Calculated properties

Rh-Pt-Cu-Al compound RhPtCu2Al2 [Fmm2]
functional: BLYP
remark: doubtful: it includes the strain energy of another functional's geometry
energy of formation: -0.26 eV per atom

Mn-Co-Pd-Pt compound MnCoPd2Pt8 [I4mm]
functional: MACE-MPA-0 (machine-learned potential)
bulk modulus: 220 GPa

zirconium iron silicide (Zr2FeSi2) [C2/m], -1% uniaxial strain along [001]
functional: r²SCAN
volume: 15.9 Å³ per atom

C4H11NO2Se [Pmn21]
functional: rVV10
bulk modulus: 14 GPa

Au3PO4 [I-42m]
functional: GGA-PBEsol
calculated band gap: 0.00 eV

BaSrAg2O8 [P1]
functional: GGA-PBEsol
hole mass (harmonic mean over directions): 2.860 m_e

C9H9NO2 [P-1], -1.2% biaxial strain in the (001) plane
functional: rVV10
volume: 8.6 Å³ per atom
experimental value: unstrained C9H9NO2 (P-1): volume = 9.22 Å³/atom (150 K, diffraction)

calcium chromium fluoride (CaCrF5) [Immm]
functional: HSE
largest spin moment on one atom: 2.852 μB

Tb-Ni-Bi compound TbNiBi [F-43m]
functional: GGA-PBEsol
Poisson's ratio (Hill average): 0.254
longitudinal speed of sound in a polycrystal: 3.780 km/s
transverse speed of sound in a polycrystal: 2.170 km/s
elastic Debye temperature: 256.9 K
density of states within about 0.2 eV of the Fermi level: 2.772 states/eV per atom
mean Fermi velocity: 0.301 10⁵ m/s

Ta2AlC MAX phase [P63/mmc]
functional: r2SCAN+rVV10
calculated band gap: 0.00 eV
experimental value: band gap = 0 eV (211 MAX phase, a metal, no gap)

Cr3Al2B2 [Cmmm]
functional: optPBE-vdW
remark: not the ground state; doubtful: it includes the strain energy of another functional's geometry
energy of formation: -0.29 eV per atom

hafnium niobium phosphide (HfNb2P) [Cmcm]
functional: r²SCAN
lattice constant a: 3.505 Å
lattice constant b: 9.891 Å
lattice constant c: 8.009 Å
density: 9.457 g/cm³
mean distance to the nearest neighbour: 2.590 Å
shortest distance from Hf to its first shell of neighbours: 2.734 Å